HSE06 hybrid DFT predicts that LaOF (lanthanum oxide fluoride) in #216 has a calculated band gap of 4.60 eV.

HSE06 hybrid DFT gives TmO(OH) in Pmn21 (remark: 4f levels left out) a calculated band gap of 6.44 eV.

HSE06 hybrid DFT gives NiHg2K2Se4 in #12 a calculated band gap of 1.68 eV.

r2SCAN+rVV10 gives Ru2CuKO6 in #12 a calculated band gap of 0.00 eV.

HSE06 hybrid DFT predicts that alpha-AgSbS2 in C2/c has a calculated band gap of 2.00 eV. As measured, it has a band gap of 1.7 eV (miargyrite).

HSE06 with spin-orbit coupling predicts that Ge2Sb2Te2Se3 in P-3m1 has a calculated band gap of 0.26 eV. Experiment gives Ge2Sb2Te2Se3 (alloy, R-3m) a band gap of 0.7 eV (film, FTIR reflectance and ellipsometry).

HSE06 hybrid DFT predicts that AuRbS3 in #12 has a calculated band gap of 2.34 eV.

HSE06 hybrid DFT gives half-Heusler BiMgLi a calculated band gap of 0.66 eV. Experimentally, it has a band gap of 0.4 eV (antifluorite type).

r2SCAN+rVV10 predicts that cubic elpasolite cesium sodium yttrium fluoride has a calculated band gap of 8.16 eV.

HSE06 hybrid DFT gives KAgCd3S4 in Cm a calculated band gap of 1.66 eV.

r2SCAN meta-GGA gives Pt3Hf2 in #139 a calculated band gap of 0.00 eV.

HSE06 hybrid DFT predicts that In3TlS5 in #12 has a calculated band gap of 2.62 eV.

HSE06 hybrid DFT predicts that SrGa2Te4 in Cccm has a calculated band gap of 1.06 eV. Experiment gives SrGa2Te4 (I4/mcm) a band gap of 0.93 eV (powder, 295 K, diffuse reflectance).

r2SCAN+rVV10 gives CaOs2As2 in I4/mmm a calculated band gap of 0.00 eV.

r2SCAN+rVV10 gives CuPb2O2Br2 in #11 a calculated band gap of 1.30 eV.

r2SCAN+U+rVV10 predicts that MoPoCl2 in #12 has a calculated band gap of 1.99 eV.